At the r2SCAN level, NaBa3Ru2O9 [P63/mmc] shows a magnetic moment of 0.00 μB per atom. According to r²SCAN+rVV10, tetragonal Cd3Mg2Se5 [I-4m2, No. 119] has a shear modulus of 15 GPa and a Young's modulus of 42 GPa. Measurements on CaTe (Fm-3m) find a volume of 31.93 Å³/atom (diffraction). According to r²SCAN+rVV10, rock salt CaTe has a volume of 32.0 Å³ per atom. According to rev-vdW-DF2, LaNbSi [P4/nmm] has a density of 6.36 g/cm³, an energy above competing phases of 32 meV/atom and a states at Fermi level of 0.69 per eV per atom. At the r2SCAN level, the (111) cubic SnNiRh2 surface [Fm-3m, No. 225] shows a surface energy of 1.80 J/m². At the Boltzmann equation in r²SCAN level, cubic PtCeBa2O6 [Fm-3m, No. 225] shows a share of the lattice thermal conductivity that is tunnelling between modes at 300 K by the Boltzmann equation in r2SCAN of 6.10 %, a ratio of the best direction's lattice thermal conductivity to the worst's at 300 K by the Boltzmann equation in r2SCAN of 1.00, a lattice thermal conductivity in its worst direction at 300 K by the Boltzmann equation in r2SCAN of 5.76 W/(m K), a mean width of the phonons, as a share of their frequency, at 300 K by the Boltzmann equation in r2SCAN of 1.86 % and a mean lattice thermal conductivity in r2SCAN at 300 K of 5.76 W/(m K). At the r²SCAN+U level, CaCr2O(PO4)2 [Pnma] shows a free path beyond which half of the heat is carried at 300 K by the Boltzmann equation in r2SCAN+U of 17.8 nm and a share of the heat-carrying phonons' scattering that is by four-phonon collisions at 300 K by the Boltzmann equation in r2SCAN+U of 20.1 %. At the r²SCAN+rVV10 level, tetragonal AlInCu2Te4 [I-4, No. 82] shows a mean linear thermal expansion at 300 K in the full quasi-harmonic approximation by r2SCAN of 9.1 10⁻⁶/K and a share of the positive part of the expansion at 300 K that modes with a negative Grüneisen parameter cancel, by r2SCAN of 14 %. At the r²SCAN, harmonic level, tetragonal ZnHgMg2S4 [I-42m, No. 121] (element: Zn) shows a root-mean-square displacement of Zn along one axis at 298 K by r2SCAN of 0.113 Å. At the HSE06+D3 level, orthorhombic SmI3·9H2O [Pmmn, No. 59] (remark: 4f moments left out) shows a magnetic moment of 0.00 μB per atom. According to r²SCAN+rVV10, trigonal Sn2TlTe3 [P-3m1, No. 164] has a shear modulus of 14 GPa and a Young's modulus of 39 GPa. At the a model fitted to full electron-phonon transport (PBEsol, on bands fitted to HSE06's) level, tetragonal ZnCdSe2 [P-4m2, No. 115] shows a best power factor with electrons, as a mean over directions, by a model fitted to full matrix elements of 5.6 μW/(cm K²). At the r²SCAN+U level, the (120) orthorhombic BeGeN2 surface [Pna21, No. 33] shows an ionization energy of 5.49 eV. At the r²SCAN+rVV10 level, tetragonal ScNdGe [I4/mmm, No. 139] (remark: 4f moments left out) shows a magnetic moment of 0.33 μB per atom. At the r²SCAN's bands fitted to HSE06's (with spin-orbit coupling) level, NaSn [I41/acd] shows a band gap of the bands used, in HSE06 with spin-orbit coupling of 0.72 eV. According to r2SCAN, triclinic Al4Y4O11 [P1, No. 1] has a bulk modulus of 186 GPa. According to PBEsol, cubic AsTe [Fm-3m, No. 225] has a phonon-limited resistivity at 300 K along the best direction of 9.92 μΩ cm, a ratio of the highest to the lowest resistivity by direction of 1.00, a phonon-limited resistivity at 77 K by Ziman's formula of 1.97 μΩ cm, a rise of the phonon-limited resistivity with temperature at 300 K of 0.346 % per K, a Drude lifetime of the electrons at 300 K of 3.8 fs and a plasma energy in PBEsol of 11.47 eV. According to r2SCAN, rock salt YO has a density of 6.32 g/cm³, a cohesive energy of 6.47 eV/atom and a states at Fermi level of 0.391 per eV per atom. At the r2SCAN level, the (110) cubic MnSc2H6 surface [Fm-3m, No. 225] shows a surface energy of 1.04 J/m². According to r2SCAN, the (11-22) trigonal Ni2SrF6 surface [P-31m, No. 162] has a surface energy of 0.67 J/m². At the r2SCAN level, the (010) monoclinic TaAgCa2O6 surface [P21/m, No. 11] shows a surface energy of 1.17 J/m². According to Boltzmann equation in r²SCAN+U, tetragonal ZnCu2O4 [I41/amd, No. 141] has a share of the lattice thermal conductivity that is tunnelling between modes at 300 K by the Boltzmann equation in r2SCAN+U of 2.11 %, a ratio of the best direction's lattice thermal conductivity to the worst's at 300 K by the Boltzmann equation in r2SCAN+U of 4.60, a lattice thermal conductivity in its worst direction at 300 K by the Boltzmann equation in r2SCAN+U of 7.15 W/(m K), a mean width of the phonons, as a share of their frequency, at 300 K by the Boltzmann equation in r2SCAN+U of 1.18 % and a mean lattice thermal conductivity in r2SCAN+U at 300 K of 24.3 W/(m K). At the r²SCANh, of the electrons alone, at long wavelengths level, Ba4SrO5 [R-3m] shows a birefringence of 0.000 and a refractive index of 1.914. At the the free ion's multiplets level, Tm(SeO3)F [P21/c] shows a free f ion's effective moment at 300 K of 7.6 μB.